First-principles data

Calculations on RhCo4Ni (P3m1) (at 4 GPa) with DFT-PBE yield a density of states within about 0.2 eV of the Fermi energy of 1.196 states/eV per atom, an electron spin polarization in an energy window around EF of -47.85 % and a highest spin moment of any atom of 1.703 Bohr magnetons.

With DFT-PBEsol, we obtain for YZrPt4 (F-43m) (at 10 GPa) a density of states within about 0.2 eV of the Fermi energy of 0.582 states/eV per atom.

With PBE+D3(BJ), we obtain for BiVSe4 (Cm) (at 2 GPa) a density of states within about 0.2 eV of the Fermi energy of 0.530 states/eV per atom, an electron spin polarization in an energy window around EF of 8.08 % and a highest spin moment of any atom of 0.291 Bohr magnetons.

With DFT-PBE, we obtain for HfZrC2 (R-3m) (+2.25% shear strain between [1-100] and [11-20]) a density of states within about 0.2 eV of the Fermi energy of 0.148 states/eV per atom, an elastic strain energy of 3.557 meV/atom and a σ_shear of 3.917 GPa.

Calculations on Hg2O (dimercury oxide) (Pn-3m) with DFT-r2SCAN yield a density of states within about 0.2 eV of the Fermi energy of 0.292 states/eV per atom.

Calculations on MnFe3Pt2Pd2 (Pmmm) (+2.4% uniaxial strain along [100]) with DFT-PBEsol yield a density of states within about 0.2 eV of the Fermi energy of 1.180 states/eV per atom, an electron spin polarization in an energy window around EF of -37.06 % and a highest spin moment of any atom of 3.114 Bohr magnetons.

With DFT (LDA), we obtain for HfZrN2 (P-3m1) (+0.75% uniaxial strain along [11-20]) a density of states within about 0.2 eV of the Fermi energy of 0.273 states/eV per atom, an elastic strain energy of 0.877 meV/atom and a uniaxial stress (tension positive) of 3.582 GPa.

With DFT-PBE, we obtain for TaV2N3 (P-6m2) (on the lattice of TaNb2N3) (remark: doubtful) a density of states within about 0.2 eV of the Fermi energy of 0.133 states/eV per atom.

Experiment gives unstrained PbCrO3 (Pm-3m) an ordered moment of 1.9 μB (for Cr, neutron diffraction). With PBEsol+U, we obtain for cubic PbCrO3 (on the lattice of PbTiO3) a density of states within about 0.2 eV of the Fermi energy of 0.521 states/eV per atom, an electron spin polarization in an energy window around EF of 97.19 % and a highest spin moment of any atom of 2.579 Bohr magnetons.

With DFT-PBE, we obtain for Ag2CuIn (P3m1) (+4.5% shear strain between [11-20] and [0001]) a density of states within about 0.2 eV of the Fermi energy of 0.288 states/eV per atom and a mean Fermi speed of 10.17 10⁵ m/s.

Calculations on HfPd (Cmcm) with DFT-PBE yield a density of states within about 0.2 eV of the Fermi energy of 0.667 states/eV per atom and a mean Fermi speed of 3.015 10⁵ m/s.

Calculations on RuZrS4 (Cmmm) (at 2.5 GPa) with DFT-PBEsol yield a density of states within about 0.2 eV of the Fermi energy of 0.606 states/eV per atom.

Calculations on hcp elemental magnesium (P6_3/mmc) (-2% biaxial strain in the (0001) plane) with RPBE yield a density of states within about 0.2 eV of the Fermi energy of 0.401 states/eV per atom and a mean Fermi speed of 9.622 10⁵ m/s.

Calculations on LiGa (Fd-3m) (on the lattice of LiAl) with DFT (LDA) yield a density of states within about 0.2 eV of the Fermi energy of 0.185 states/eV per atom and a mean Fermi speed of 5.913 10⁵ m/s.

Calculations on a 2D sheet of HfZrSn2Se8 with DFT-PBEsol yield a density of states within about 0.2 eV of the Fermi energy of 0.223 states/eV per atom.

Calculations on TiVSi2 (Immm) (+1% uniaxial strain along [001]) with DFT-PBEsol yield a density of states within about 0.2 eV of the Fermi energy of 0.644 states/eV per atom, a mean Fermi speed of 4.036 10⁵ m/s, an elastic strain energy of 0.508 meV/atom and a uniaxial stress (tension positive) of 1.134 GPa.

Calculations on WNbS4 (P-6m2) with DFT-r2SCAN yield a density of states within about 0.2 eV of the Fermi energy of 0.413 states/eV per atom.

With DFT-PBE, we obtain for HfTiSi4 (Amm2) (-1.5% uniaxial strain along [001], other dimensions held) (remark: doubtful: the average over energy may be far from the value at the Fermi level itself, and can even change the other way) a density of states within about 0.2 eV of the Fermi energy of 0.240 states/eV per atom.

Calculations on Se (elemental selenium) (Pm-3m) with rSCAN yield a density of states within about 0.2 eV of the Fermi energy of 0.489 states/eV per atom and a mean Fermi speed of 15.96 10⁵ m/s.

Calculations on Nb2CIn MAX phase with WC yield a density of states within about 0.2 eV of the Fermi energy of 0.458 states/eV per atom.

Calculations on a 2D sheet of CuO (copper monoxide) (on the lattice of SnO) with MS2 yield a density of states within about 0.2 eV of the Fermi energy of 0.410 states/eV per atom.

With PBE+D3(BJ), we obtain for CuPt-ordered Ga2SbAs (R3m) (remark: doubtful) a density of states within about 0.2 eV of the Fermi energy of 0.030 states/eV per atom.

With MS2, we obtain for AuCuIn2 (P-3m1) a density of states within about 0.2 eV of the Fermi energy of 0.455 states/eV per atom and a mean Fermi speed of 9.715 10⁵ m/s.

With DFT-PBEsol, we obtain for CrTa (Cmmm) (on the lattice of GaTa) a density of states within about 0.2 eV of the Fermi energy of 1.099 states/eV per atom, a mean Fermi speed of 4.096 10⁵ m/s and a highest spin moment of any atom of 0.000 Bohr magnetons.

With DFT-PBEsol, we obtain for FeCo3Si4 (R3) a density of states within about 0.2 eV of the Fermi energy of 0.634 states/eV per atom, an electron spin polarization in an energy window around EF of -44.43 % and a highest spin moment of any atom of 0.370 Bohr magnetons.

With MS2, we obtain for Nb4N2O (P-6m2) a density of states within about 0.2 eV of the Fermi energy of 0.446 states/eV per atom.

Calculations on Li2TaSe2 (P-4m2) with DFT (LDA) yield a density of states within about 0.2 eV of the Fermi energy of 0.768 states/eV per atom.

With DFT-PBEsol, we obtain for Au3CuIn4 (P2/m) a density of states within about 0.2 eV of the Fermi energy of 0.422 states/eV per atom.

With AM05, we obtain for NiCu3 (Cmmm) (at 6 GPa) a density of states within about 0.2 eV of the Fermi energy of 0.488 states/eV per atom and a mean Fermi speed of 5.619 10⁵ m/s.

With vdW-DF-cx, we obtain for ScAlTe2H2 (Pmm2) (at 16 GPa) a density of states within about 0.2 eV of the Fermi energy of 0.187 states/eV per atom.

Calculations on CaPt5 (P6/mmm) (-2% biaxial strain in the (11-20) plane) with DFT (LDA) yield a density of states within about 0.2 eV of the Fermi energy of 0.544 states/eV per atom.

Calculations on VTaSi2 (Pmmm) with revPBE yield a density of states within about 0.2 eV of the Fermi energy of 0.568 states/eV per atom.